First-principles data

Hf2GeN2O3 [Cmc21]
functional: PBEsol
average volume per atom: 13 Å3/atom

CSi3 [P3m1]
functional: GFN1-xTB (tight binding)
average volume per atom: 16 Å3/atom

Mg5ZnO6 [P31m]
functional: PBEsol
average volume per atom: 12 Å3/atom

rock-salt zinc oxide [Fm-3m]
functional: MACE-MPA-0+D3(BJ) (machine-learned potential)
average volume per atom: 10 Å3/atom
experiment: ZnO (P63mc): volume 11.90 Å³/atom (293 K, diffraction)

W2Co3Ir [R-3m]
functional: PBEsol
average volume per atom: 13 Å3/atom

Cu3Sn [P6_3/mmc]
functional: PET-MAD-S 1.6 (machine-learned potential)
average volume per atom: 14 Å3/atom
experiment: Cu3Sn (Cmcm): volume 14.29 Å³/atom (293 K, diffraction)

galena (PbS) [Fm-3m]
functional: rSCAN
average volume per atom: 26 Å3/atom
experiment: volume 25.86 Å³/atom (120 K, diffraction)

SrMgSnZrO6 [I-4]
functional: rigid-ion Morse (force field)
average volume per atom: 13 Å3/atom

B2 AlFe
functional: MEAM (force field)
average volume per atom: 12 Å3/atom
experiment: volume 12.32 Å³/atom (diffraction)

hexagonal lutetium oxide
functional: PET-OMAD-S (machine-learned potential)
average volume per atom: 12 Å3/atom
experiment: Lu2O3 (I213): volume 13.94 Å³/atom (diffraction)

HfTiV2O8 [Pm]
functional: MACE-MPA-0 (machine-learned potential)
average volume per atom: 18 Å3/atom

Rb2Tl2BrCl5 [I4mm]
functional: MACE-MPA-0 (machine-learned potential)
average volume per atom: 38 Å3/atom

CrWN2 [P-3m1]
functional: PBEsol
average volume per atom: 9 Å3/atom

Cd2SiGeAs4 [I-4]
functional: PBE
average volume per atom: 26 Å3/atom

GeBi2SeTe3 [R3m]
functional: vdW-DF-C09
average volume per atom: 31 Å3/atom

Cs2AgBi [Cmcm]
functional: SevenNet-0 (machine-learned potential)
remark: doubtful: it relaxed to a cell whose proportions differ from the given one's by over 8%
average volume per atom: 46 Å3/atom